Simulation summary

HSE gives NaVN2 (R3) a calculated VBM–CBM gap of 1.98 eV.
HSE gives CaScTiO4F (Pnma) a calculated VBM–CBM gap of 5.18 eV.
HSE gives LaTmP2S2 (Pnma) (remark: 4f levels left out) a calculated VBM–CBM gap of 0.79 eV.
In experiments on Zn2SrN2 (P-3m1), the band gap is 1.6 eV (powder). HSE gives orthorhombic Zn2SrN2 (Pnma, no. 62) a calculated VBM–CBM gap of 1.67 eV.